## La3Li3Bi4 [I-43d]
SCAN+rVV10 results
mean atomic volume: 26.2 Å³/atom

## La2Ru4AlIn3B2 [#107]
PET-MAD-S 1.6 (machine-learned potential) results
polycrystalline shear wave velocity: 2.889 km/s
Debye temperature from elastic constants: 364.1 K

## Sc2HfB6(10-10) slab [#191], t_film = 14.1 Å
HSE06 results
theoretical band gap Eg: 0.00 eV

## L21 MnCo2Al, Ir_Co center, site fraction 1/16
BEEF-vdW results
electronic density of states near the Fermi level (within about 0.4 eV): 0.747 states/eV per atom
spin polarization around the Fermi energy: 50.74 %
total magnetization of the cell: 32.38 μB
maximum local spin moment: 2.760 μB

## FeCu3O6 [#65]
BEEF-vdW results
remark: not the ground state
electronic density of states near the Fermi level (within about 0.4 eV): 0.567 states/eV per atom
spin polarization around the Fermi energy: 8.01 %
maximum local spin moment: 3.019 μB

## Nb8Ni3Pt [#12]
optPBE-vdW results
electronic density of states near the Fermi level (within about 0.4 eV): 0.873 states/eV per atom
excess enthalpy over a mechanical mixture of Fmmm Nb2Pt and Fmmm Nb2Ni: -1.711 meV/atom

## LaIrRhSb2 [#129]
optB88-vdW results
electronic density of states near the Fermi level (within about 0.4 eV): 0.626 states/eV per atom

## Mn3FePt4Ni5 [#8]
r²SCAN results
remark: not the ground state
electronic density of states near the Fermi level (within about 0.4 eV): 0.579 states/eV per atom
spin polarization around the Fermi energy: -37.12 %
maximum local spin moment: 3.843 μB
excess enthalpy over a mechanical mixture of I4/m Fe4Pt4Ni5 and I4/m Mn4Pt4Ni5: -2.339 meV/atom

## Rb2PtH6 [#225]
rVV10 results
remark: doubtful: it includes the strain energy of another functional's geometry
ΔEf: -0.40 eV per atom

## Pt2Pd [I4/mmm]
r2SCAN+D3(BJ)-ATM results
mean atomic volume: 15.0 Å³/atom

## LiB6C [#38], Va_B^0 center (site 3 of 5), 64-atom cell, chemical potentials of the pure elements
r2SCAN+rVV10 results
remark: doubtful: it includes the strain energy of another functional's geometry
formation enthalpy: 5.17 eV

## HfTi4C2N3 [#12]
r²SCAN results
mean atomic volume: 10.2 Å³/atom

## MgPdAuZn(110) slab [#216], t_film = 8.8 Å
PET-OMat-S (machine-learned potential) results
γ_surf: 0.86 J/m2

## BeCd3S4 [#121]
HSEsol results
theoretical band gap Eg: 2.57 eV

## AgCuZnGeTe4 [#82], Ga_Zn center, site fraction 1/5
MACE-MPA-0 (machine-learned potential) results
substitutional energy: 0.19 eV

## HfGeSi2O8 [#35]
r²SCAN results
hole eff. mass (directional harmonic avg.): 1.743 m_0

## CoPtCu4(10-10) slab [#164], t_film = 6.7 Å
GGA-PBEsol results
E_vac − EF: 4.89 eV

## CaLa3Rh4Sn8 [Cm]
r²SCAN results
volumetric mass density: 8.037 g/cc
mean nearest-neighbour distance: 2.825 angstrom
unit cell dimension a: 8.851 angstrom
lattice constant b: 14.92 angstrom
lattice parameter c: 6.107 angstrom
lattice angle β of the conventional cell: 111.3 degrees

## HfTiGe [#157]
HSE12s results
electronic density of states near the Fermi level (within about 0.4 eV): 0.441 states/eV per atom

## CsCl-type RhIn, Ta_Rh center, 6.25% Ta substitution
OFR2 results
electronic density of states near the Fermi level (within about 0.4 eV): 0.541 states/eV per atom

## pyroxene-type FeGeO3
GGA-PBEsol results
mean atomic volume: 11.0 Å³/atom
measured: volume = 11.40 Å³/atom (diffraction)

## BaIrGeO6(11-20) slab [#149], t_film = 10.2 Å
r²SCAN results
remark: not the ground state; doubtful: differences from other cells or methods may come from unequal k-meshes, smearings or other settings
maximum local spin moment: 1.257 μB

## Ca3Mg2In2(100) slab [#71], t_film = 9.3 Å
HSE06 results
electronic density of states near the Fermi level (within about 0.2 eV): 0.482 states/eV per atom

## TeO3 [R-3c], Ca substituting for Te, 1 in 8
TM results
theoretical max. energy gap near EF: 0.814 eV
theoretical energy separation between the highest filled and lowest empty states: 0.000 eV
measured: undoped TeO3 (VF3-type rhombohedral (phase I, beta-TeO3), R-3c): band gap = 3.25 eV (powder)